DFT results

SrCu2O2 in I41/amd, nitrogen-on-oxygen substitution, 25% N / PBEsol+D3(BJ) (remark: doubtful: the moment doesn't fit the electron count, so bands are partly filled on this k-mesh) / net spin moment of the cell: 0.754 μB / largest spin moment on one atom: 0.155 μB
Sn2ZrTiO6 in R3m / r²SCAN+rVV10 / elastic constant C33: 161.9 GPa / elastic constant C44: 32.76 GPa / highest zone-centre vibration of the computed cell: 799.1 cm⁻¹ / Poisson's ratio (Hill average): 0.341 / longitudinal speed of sound in a polycrystal: 5.655 km/s / transverse speed of sound in a polycrystal: 2.781 km/s
Ba2SrPbO in P4/mmm / DFT-PBE (remark: doubtful: the cell and its end members may not have kept one structure) / energy of mixing from Ba3PbO and Sr3PbO in the Pm-3m structure: 17.39 meV/atom
HfSnO4 in Cmmm, neutral hafnium on the tin site, under +1.6% of biaxial strain in the (100) plane ({110} on the underlying tetragonal axes), 24-atom cell, from the pure elements / DFT (LDA) (remark: doubtful: it includes the strain energy of another functional's geometry) / defect formation energy: -5.29 eV
PbBr2 in R-3m, isolated sheet, 1 layer / PET-OMat-S (machine-learned potential) (remark: doubtful: it includes the strain energy of another functional's geometry) / energy of formation: -1.08 eV per atom
monoclinic CoSb2 / DFT-PBE / density of states within about 0.4 eV of the Fermi level: 0.309 states/eV per atom
Be3ZnS2Se2 in R3m, (11-20)-oriented surface, 9.0 Å film / DFT-PBEsol / ionization potential: 5.76 eV
ScSbSe2Te in R3m / DFT-PBE / mean electron mass: 0.49 electron masses
Pt in Fm-3m, (001) surface, 9.9 Å film / rVV10 / density of states within about 0.2 eV of the Fermi level: 1.859 states/eV per atom
SiGe5 in P21 / vdW-DF / volume: 23.2 Å³ per atom
LiAgCo2O4 in C2/m, (010) surface, 5.7 Å film / DFT-PBE / calculated smallest direct gap: 0.289 eV
BiOBr, zinc-on-bismuth substitution in a sheet, 1 in 8 / DFT-PBE / work function: 7.48 eV
AgCuAl in Imm2 / DFT-PBEsol / volume: 14.1 Å³ per atom
cubic GaAs / PET-MAD-S 1.6 (machine-learned potential) / longitudinal speed of sound in a polycrystal: 4.713 km/s / transverse speed of sound in a polycrystal: 2.777 km/s / elastic Debye temperature: 323.0 K [experiment: longitudinal speed of sound 5.24 km/s, transverse speed of sound 3.35 km/s (300 K), Debye temperature 345 K (calorimetric, low-temperature T^3 limit of the heat capacity)]
CdZnSe2 in R3m, (11-20)-oriented surface, 4.1 Å film / DFT (r2SCAN) / ionization potential: 6.06 eV
TiO2(B) in C2/m, (001)-oriented surface, 12.4 Å film / hybrid DFT (HSE06) / electron affinity: 3.70 eV [experiment: TiO2 (phase not stated): electron affinity 4.2 eV (approximate, solar cell photoanode)]